Simulation summary

(112)-oriented PdAu<sub>7</sub> surface [I4/mmm, no. 139] / DFT (r2SCAN) / surface energy: 1.08 J/m2
Ca<sub>3</sub>InTe<sub>4</sub> [Pm-3m, no. 221] / DFT (r2SCAN) / mean surface energy of the equilibrium shape: 0.32 J/m² / share of the equilibrium shape on its main form of face: 100 % / flatness of the equilibrium shape: 1 / elongation of the equilibrium shape: 1 / sphericity of the equilibrium shape: 0.81 / formation energy of a 5 nm particle: -1.422 eV per atom
(111)-oriented CsAg<sub>7</sub>Bi<sub>8</sub>F<sub>32</sub> surface [I4/mmm, no. 139] / DFT-PBEsol / ionization energy: 6.09 eV
Sr<sub>7</sub>Bi<sub>2</sub>Sn<sub>23</sub>O<sub>32</sub> [P1, no. 1] / DFT (r2SCAN) / net moment: 0.00 μB/atom
B<sub>2</sub>SO<sub>6</sub> [P2<sub>1</sub>/c, no. 14] / r2SCAN+rVV10 / shear modulus: 26 GPa / Young's modulus: 64 GPa
Cu2B2O5 [P-1] / r2SCAN+U+rVV10 / net moment: 0.00 μB/atom
Zr3TaN4 [R-3m], (01-18) surface / DFT (r2SCAN) / work function: 2.38 eV
Co<sub>15</sub>V(TeO<sub>3</sub>)<sub>8</sub>F<sub>16</sub> [P1, no. 1] / r2SCAN+U / largest atomic moment: 2.62 μB / magnetisation: 0.00 T / lead of parallel spins over the best other order: -9 meV per magnetic atom
(110)-oriented ZrIr surface [Pmma, no. 51] / DFT (r2SCAN) / surface energy: 1.83 J/m2
(110)-oriented Hf<sub>3</sub>Pt<sub>2</sub>CuIn<sub>2</sub>Sb surface [I-4m2, no. 119] / DFT (r2SCAN) / surface energy: 1.90 J/m2
LiSiB [Pnma, no. 62] / DFT (r2SCAN) / shear modulus: 84 GPa / Young's modulus: 197 GPa
In5As3P2 [C2] / hybrid DFT (HSE06) / theoretical band gap: 0.73 eV; vs lab value: In5As3P2 (alloy, F-43m): band gap = 0.79 eV (film, 77 K, photoluminescence)
KScO<sub>2</sub> [Pna2<sub>1</sub>, no. 33] / DFT (r2SCAN) / bulk modulus: 52 GPa
InP<sub>3</sub>N<sub>6</sub> [I-42d, no. 122] / hybrid DFT (HSE06) / theoretical band gap: 4.53 eV
NaLiRh<sub>5</sub>CuAu<sub>4</sub>In<sub>20</sub> [Cm, no. 8] / DFT (r2SCAN) / bulk modulus: 85 GPa
Sr<sub>5</sub>Tl<sub>3</sub>H [I4/mcm, no. 140], face: (0 0 1) / r2SCAN, with faces that a learned potential relaxed and DFT didn't / formation energy of a 5 nm particle, from slabs that a learned potential relaxed and DFT didn't: -0.304 eV per atom
Fe<sub>2</sub>O<sub>3</sub> [Cmc2<sub>1</sub>, no. 36] / r2SCAN+U / energy of formation: -1.56 eV/atom; vs lab value: Fe2O3 (R-3c): formation enthalpy = -825 kJ/mol (dehydrated at 400 C)
(210)-oriented ZrPtGe surface [Pnma, no. 62] / the study of adsorption in HSE06 (starting from r2SCAN's structures) / adsorption energy of H by HSE06: -0.42 eV / adsorption energy of OH by HSE06: -1.15 eV / adsorption energy of H less that of OH by HSE06: 0.73 eV
(011)-oriented SbTe<sub>5</sub> surface [P2/m, no. 10] / r2SCAN+rVV10 (remark: perhaps lowered by a distortion) / surface energy: 0.32 J/m2
NbO2 [P21/c], (010) surface / DFT (r2SCAN) / surface energy: 1.18 J/m2
(10-11)-oriented TiMoC<sub>2</sub> surface [P6<sub>3</sub>/mmc, no. 194] / DFT (r2SCAN) / surface energy: 3.00 J/m2
Rb<sub>4</sub>LiSc<sub>2</sub>CuP<sub>4</sub> [Pmm2, no. 25] / r2SCAN+rVV10 / density: 2.78 g/cm³ / energy above competing phases: 298 meV/atom / cohesive energy: 3.23 eV/atom
cubic SrSnO3 [Pm-3m] / DFT (r2SCAN) / energy of formation: -2.45 eV/atom
Ac<sub>5</sub>Th<sub>3</sub>Ge<sub>6</sub> [R3, no. 146] / the learned potential PET-MAD, at its own relaxed structure and not DFT's / volume in a learned potential, at its own relaxed structure: 29.57 Å³ per atom / formation energy in a learned potential, at its own relaxed structures: -0.829 eV per atom / energy above rivals in a learned potential, at its own relaxed structures: 4 meV per atom
Rb<sub>3</sub>RhIrI<sub>9</sub> [P-6m2, no. 187] / vdW-DF-cx / net moment: 0.00 μB/atom
(001)-oriented CsSc<sub>4</sub>SnO<sub>2</sub>Te<sub>2</sub> surface [P4/mmm, no. 123] / DFT (r2SCAN) / work function: 0.85 eV
SrAs<sub>3</sub> [C2/m, no. 12] / hybrid DFT (HSE06) / theoretical band gap: 0.00 eV
Ni<sub>3</sub>InSnSe<sub>2</sub> [R-3m, no. 166] / DFT (r2SCAN) / energy of formation: -0.33 eV/atom
(101)-oriented Ni<sub>7</sub>O<sub>8</sub> surface [Cmmm, no. 65] / DFT (r2SCAN) / ionization energy: 5.08 eV
alpha-HfMo<sub>2</sub>O<sub>8</sub> / r2SCAN+rVV10 / bulk modulus: 35 GPa
(301)-oriented orthorhombic CsPbBr<sub>3</sub> surface [Pnma, no. 62] / r2SCAN+rVV10 / surface energy: 0.24 J/m2
LiCaTeI [P-3m1, no. 164] / r2SCAN+rVV10 / energy of formation: -1.61 eV/atom